Simulation summary

GGA-PBEsol run on Co4Cu (Cm, no. 8) finished: DOS near EF (about ±0.2 eV) = 0.997 states/eV per atom, electron spin polarization in an energy window around EF = -66.44 %, maximum site-projected spin moment = 1.566 μB
CHGNet 0.3.0 (machine-learned potential) run on rock salt cerium monotelluride finished: average volume per atom = 32.1 Å³ per atom [experiment: volume 31.95 Å³/atom (diffraction)]
PET-OMat-S (machine-learned potential) run on Mn3CuAs2 (P4mm, no. 99), under uniaxial strain of +3.6% in the [110] direction finished: average volume per atom = 14.2 Å³ per atom
GGA-PBE run on cubic barium stannate (Pm-3m, no. 221), lattice parameters set to PbSnO3 values finished: B0 = 161 GPa [experiment: unstrained BaSnO3 (cubic, Pm-3m): bulk modulus 146 GPa (ceramic)]
r²SCAN+D3(BJ) run on ZnGeO3 (R3m), on the lattice of ZnSiO3 finished: DOS near EF (about ±0.2 eV) = 0.116 states/eV per atom
GGA-PBEsol run on AlZr (P-6m2) finished: DOS near EF (about ±0.2 eV) = 1.108 states/eV per atom
LAK run on AlB5N6 (Amm2), at 1.5 GPa (remark: doubtful) finished: hole conductivity effective mass (directional harmonic mean) = 1.145 m₀
PBE+D3(BJ) run on 2H-lead(II) iodide, -2.4% biaxial strain parallel to (0001) finished: a-axis length = 4.449 Å, c = 7.137 Å, theoretical density = 6.257 g/cm³, mean nearest-neighbour (NN) spacing = 3.225 Å, min. I–1NN distance = 3.225 Å, distance from I to its farthest first-shell neighbor = 3.225 Å [experiment: unstrained PbI2 (2H, P-3m1): density 6.16 g/cm³; unstrained PbI2 (CdI2 type, P-3m1): a = 4.555, c = 6.977 Å (298 K)]
MACE-MPA-0 (machine-learned potential) run on Ba2FeTaO6 (P4/mmm), +2.4% uniaxial strain along [100] (remark: not the ground state) finished: strain energy = 4.867 meV atom⁻¹, uniaxial stress (tension positive) = 4.520 GPa
GGA-PBEsol run on NiRhCuAl (F-43m, no. 216) (remark: doubtful) finished: DOS near EF (about ±0.2 eV) = 0.737 states/eV per atom
MACE-MPA-0+D3(BJ) (machine-learned potential) run on Al3GaN4 (Pm-3m, no. 221), +2.25% biaxial strain in (001), no Poisson relaxation finished: strain energy = 13.95 meV atom⁻¹, average in-plane normal stress (+ tensile, − compressive) = 10.88 GPa
GGA-PBE run on Ca2AgIn (Amm2) finished: computed E_gap = 0.00 eV
MACE-MPA-0+D3(BJ) (machine-learned potential) run on HfZrCl8 (P2, no. 3), +1% biaxial strain parallel to (100) finished: strain energy = 0.417 meV atom⁻¹, average in-plane normal stress (+ tensile, − compressive) = 0.230 GPa
PET-MAD-S 1.6 (machine-learned potential) run on Ag2CuSn (Pm, no. 6), under uniaxial strain of -0.8% in the [010] direction finished: average volume per atom = 17.3 Å³ per atom
GGA-PBEsol run on B1 yttrium nitride finished: isotropic aggregate VP = 7.575 km s⁻¹, speed of sound (shear waves, polycrystal) = 4.643 km s⁻¹, Debye temperature from elastic wave velocities = 628.3 K
GGA-PBE run on BiOI (bismuth oxide iodide), nanosheet, uniaxial Δa/a0 = +3%, with a the shortest lattice vector finished: strain energy = 5.394 meV atom⁻¹, in-plane uniaxial stress (+ tensile, − compressive) = 2.056 N/m
GGA-PBEsol run on HfGeO4 (hafnium germanate) (I41/a, no. 88) finished: computed lowest direct bandgap = 4.056 eV
PBE+U run on TiGeO4 (Cmmm, no. 65), -1% biaxial strain parallel to (100) finished: strain energy = 3.498 meV atom⁻¹, average in-plane normal stress (+ tensile, − compressive) = -5.484 GPa
GGA-PBE run on C15 LaNi2 (Fd-3m, no. 227), -1.5% biaxial strain parallel to (001) (remark: without LO-TO splitting) finished: highest-frequency Γ mode without LO–TO splitting = 218 cm-1
GGA-PBEsol run on IrCu (Pm-3m, no. 221) (remark: doubtful) finished: DOS near EF (about ±0.2 eV) = 1.542 states/eV per atom, maximum site-projected spin moment = 0.421 μB
PET-OMAD-S (machine-learned potential) run on Zr3N2O3 (Cmcm, no. 63), under uniaxial strain of +1% in the [001] direction finished: strain energy = 1.098 meV atom⁻¹, uniaxial stress (tension positive) = 2.445 GPa
r²SCAN+rVV10 run on Mg2SnGeO6 (R3, no. 146), under uniaxial strain of +1% in the [11-20] direction finished: computed E_gap = 3.54 eV
GGA-PBEsol run on BaGa2HfO6 (I-42m) finished: theoretical density = 7.998 g/cm³, mean nearest-neighbour (NN) spacing = 2.066 Å, a-axis length = 5.428 Å, c = 7.769 Å, mean bond length between the Ga site and its 6 nearest neighbours = 2.003 Å
DFT-LDA run on Li3BiS3 (R3c, no. 161) (remark: doubtful: it includes the strain energy of another functional's geometry) finished: formation enthalpy = -1.05 eV/atom
r2SCAN meta-GGA run on LaB6 (lanthanum hexaboride) (Pm-3m, no. 221), at 6 GPa finished: minimum optical phonon frequency ω_min at the Γ point (imaginary modes negative) = 204.5 cm-1
r2SCAN meta-GGA run on GaAlAsBi (I212121, no. 24), +2% biaxial strain parallel to (001) finished: distance from Al to its farthest first-shell neighbor = 2.748 Å, out-of-plane strain normal to (001) = -1.892 %
MACE-MPA-0 (machine-learned potential) run on MnCoPdNi (Pmm2, no. 25), +0.75% biaxial strain parallel to (100) finished: strain energy = 1.448 meV atom⁻¹, average in-plane normal stress (+ tensile, − compressive) = 2.391 GPa
GGA-PBEsol run on ZrNbN2 (Imma), +1% uniaxial strain along [100], other dimensions held finished: DOS near EF (about ±0.4 eV) = 0.388 states/eV per atom, strain energy = 1.601 meV atom⁻¹, uniaxial stress (tension positive) = 4.922 GPa
PET-OMat-S (machine-learned potential) run on HfO2 (hafnia) (P42/nmc, no. 137), +1% biaxial strain parallel to (001) finished: minimum optical phonon frequency ω_min at the Γ point (imaginary modes negative) = 21.07 cm-1
rev-vdW-DF2 run on WMo3Te8 (Imm2, no. 44) finished: average volume per atom = 25.4 Å³ per atom
r²SCAN+D3(BJ) run on TaWS2Te2 (Cm, no. 8), under uniaxial strain of +2% in the [010] direction finished: distance from W to its farthest first-shell neighbor = 2.741 Å, average lateral strain = -0.367 %
GGA-PBEsol run on hcp Pd (P63/mmc), -2% biaxial strain in the (10-10) plane finished: DOS near EF (about ±0.2 eV) = 2.299 states/eV per atom, strain energy = 8.022 meV atom⁻¹, average in-plane normal stress (+ tensile, − compressive) = -4.379 GPa